Computed values

| formula | symmetry | case | method | atomic volume [A^3/atom] | observed |
|---|---|---|---|---|---|
| Rh3La | R-3m, #166 | uniaxial strain ∥ [11-20]: +1% | PET-OMat-S (machine-learned potential) | 18.5 | unstrained Rh3La (R-3m): volume 18.06 Å³/atom (diffraction) |